Calculated properties

r2SCAN+rVV10 predicts that GeSeSO8 in Cm, monoclinic has a volume of 13 Å^3/atom.
hybrid DFT (HSE06) gives tetragonal CuSrO2 a volume of 13 Å^3/atom.
DFT (PBEsol) gives Sn2Zn2Se3Te in Cm, monoclinic a volume of 26 Å^3/atom.
HSE06+D3(BJ) predicts that NbTiHfSe6 in R3, rhombohedral has a volume of 21 Å^3/atom.
In experiments on AlCs2F5 (Pmn21), the volume is 19.29 Å³/atom (295 K, diffraction). DFT (r2SCAN) gives AlCs2F5 in P4/mmm, tetragonal a volume of 21 Å^3/atom.
hybrid DFT (HSE06) gives LaFe2Ge2 in I4/mmm (+0.8% uniaxial strain along [100]) a volume of 17 Å^3/atom.
Stillinger-Weber (force field) predicts that Hg3CdTe4 in Amm2, orthorhombic has a volume of 34 Å^3/atom.
DFT (r2SCAN) predicts that LuTi2Mn3 in P4/mmm (remark: doubtful) has a volume of 17 Å^3/atom.